Computed values

| Formula | Symmetry | Method | Remark | Result | measured |
|---|---|---|---|---|---|
| cubic perovskite CsCdF3 | Pm-3m, cubic | HSE06 | - | computed min. direct gap 6.58 eV; density 5.49 g cm⁻³; energy relative to competing phases -16 meV per atom | density = 5.639 g/cm³ (perovskite (cubic), 298 K, X-ray) |
| K2PdCl4 | C2/m | HSE06 | - | computed min. direct gap 3.32 eV | K2PdCl4 (P4/mmm): optical gap = 1.83 eV (single crystal, 8 K, optical absorption) |
| Ca2SbTeI5 | C2/m, monoclinic | HSE06 | - | computed min. direct gap 2.06 eV | - |
| Bi2MgTiO6 | R3, rhombohedral | HSE06 | - | computed min. direct gap 4.07 eV | - |
| LiPmF4 | I41/a, tetragonal | HSE06 | 4f levels left out | computed min. direct gap 10.21 eV | - |
| LuPtI | R-3m, rhombohedral | HSE06 | - | computed min. direct gap 1.02 eV | - |
| Na2TiO3 | Cmc21, orthorhombic | HSE06 | - | computed min. direct gap 5.92 eV | - |
| K2CuO3 | Cmcm, orthorhombic | r2SCAN | - | computed min. direct gap 0.81 eV | - |